Calculated properties

CoTa2 [Fm-3m] by PBE -> density of states within about 0.4 eV of the Fermi energy 1.181 states/eV per atom, spin polarisation of the electronic states near the Fermi level 9.91 %, largest atomic spin magnetic moment 0.449 Bohr magnetons
HfZrO4 [P-4m2] by PBE -> computed E_gap 4.28 eV
Bi2SeTe2, atomically thin sheet, parallel bilayer, Te-on-Te stacking by HSEsol (remark: doubtful) -> ionization potential (IP) 6.11 eV
hexagonal B2CdLi [P-6m2], (1,1) superlattice by PBE -> density of states within about 0.4 eV of the Fermi energy 0.240 states/eV per atom
Ga4AsPSb2 [P-4m2], 2 + 2 superlattice by PBE -> atomic volume 26.0 Å3/atom
tetragonal BaTiO3 [P4mm] by PBE -> me* 0.65 m₀; vs measured: electron mass = 6.5 m_e
GaS, sheet by HSEsol -> E_vac − E_CBM 3.62 eV
orthorhombic GeLa2Pt2Si [Pmm2], (2,2) superlattice by PET-OMat-S (machine-learned potential) -> isotropic shear modulus μ (Hill approximation) 22.57 GPa, VRH Young's modulus 62.93 GPa, ν_VRH 0.394, longitudinal acoustic velocity (polycrystalline average) 3.727 km s⁻¹, S-wave velocity of the polycrystalline material 1.559 km s⁻¹, θD from elastic constants 184.8 K
zinc-blende gallium(III) nitride by PBEsol -> atomic volume 11.4 Å3/atom; vs measured: GaN (P63mc): volume = 11.52 Å³/atom (diffraction)
SSeZr, atomically thin sheet, bilayer, 180° twist, S on top of S by LDA -> ionization potential (IP) 5.91 eV
tetragonal silver indium diselenide by r²SCAN -> formation energy from the elements -0.53 eV atom⁻¹; vs measured: formation enthalpy = -241.8 kJ/mol
trigonal Co2MnNi [P3m1] by r²SCAN -> computed E_gap 0.00 eV
Ta2AsP [Cm] by PBE -> mass density 11.59 g/cm^3, ⟨dNN⟩ 2.555 Å, cell length a 12.06 Å, lattice constant b 3.392 Å, unit cell dimension c 6.827 Å, β angle of the conventional unit cell 106.3 deg
tetragonal FeNi2Pd [P4/mmm] by EAM (force field) -> isotropic shear modulus μ (Hill approximation) 52.28 GPa, VRH Young's modulus 140.1 GPa, elastic tensor component C11 182.2 GPa, elastic tensor component C12 132.2 GPa, elastic tensor component C13 127.1 GPa, elastic tensor component C33 178.8 GPa
SnGe3S2Se2 [Pm] by r2SCAN+rVV10 -> me* 0.23 m₀
trigonal Hg4SSe2Te [P3m1], (1,1) superlattice by PBE -> K0 40 GPa
Al2SeTe, atomically thin sheet, parallel-stacked bilayer, Se on top of Te by PET-OMat-S+D3(BJ) (machine-learned potential) -> binding energy per unit area between the two layers 0.180 J/m2
ideal β-cristobalite GeO2 [Fd-3m] by LDA -> atomic volume 20.5 Å3/atom; vs measured: GeO2 (P42/mnm): volume = 9.21 Å³/atom (diffraction)
Co2NiPtGe2Si2 [P4mm], 2 + 2 superlattice by optB88-vdW (remark: doubtful: it includes the strain energy of another functional's geometry) -> formation energy from the elements -0.15 eV atom⁻¹
monoclinic Pb2SSeSn2Te2 [Pm], (2,2) superlattice by PBE (remark: doubtful: the cells may differ in a second way, such as a distortion that only some of them made, so their differences needn't come from the stated change) -> computed E_gap 0.36 eV
trigonal CdMgS4Zn2 [P3m1] by PBEsol -> me* 0.17 m₀
rhombohedral AlBi2O6Ru [R3], (1,1) superlattice by PBEsol (remark: doubtful) -> density of states within about 0.4 eV of the Fermi energy 0.381 states/eV per atom, spin polarisation of the electronic states near the Fermi level -62.22 %
TaVNb2C2N2 [Pm], 1 + 1 superlattice by MACE-MPA-0 (machine-learned potential) -> formation energy from the elements -0.61 eV atom⁻¹
CuAu-ordered GaInSb2, (1,1) superlattice by r²SCAN (remark: doubtful) -> isotropic shear modulus μ (Hill approximation) 24.32 GPa, VRH Young's modulus 61.46 GPa, ν_VRH 0.263, Vickers hardness (empirical model) 3.673 GPa, longitudinal acoustic velocity (polycrystalline average) 3.691 km s⁻¹, S-wave velocity of the polycrystalline material 2.092 km s⁻¹
tetragonal HfN2Sc [P4/mmm], (1,1) superlattice by LDA -> density of states within about 0.4 eV of the Fermi energy 0.206 states/eV per atom
SSeSi, atomically thin sheet by PBE+D3(BJ) (remark: doubtful) -> ionization potential (IP) 5.85 eV
trigonal AlGaP2 [P3m1], (1,1) superlattice by GFN1-xTB (tight binding) -> atomic volume 21.9 Å3/atom
orthorhombic B3Fe2Ni [Cmcm] by LDA -> largest atomic spin magnetic moment 0.569 Bohr magnetons
orthorhombic Ta2TiW2Zr [Pmna], (2,2) superlattice by PBEsol (remark: doubtful) -> density of states within about 0.4 eV of the Fermi energy 0.751 states/eV per atom
orthorhombic Hf2KLaO6 [Pmm2] by SevenNet-0+D3(BJ) (machine-learned potential) -> formation energy from the elements -3.42 eV atom⁻¹
tetragonal Al2Co4TiW [P4/mmm], (1,1) superlattice by PBEsol (remark: doubtful: it includes the strain energy of another functional's geometry) -> formation energy from the elements -0.33 eV atom⁻¹
monoclinic S4Se4Sn2WZr [P2], (2,2) superlattice by r²SCAN -> atomic volume 25.2 Å3/atom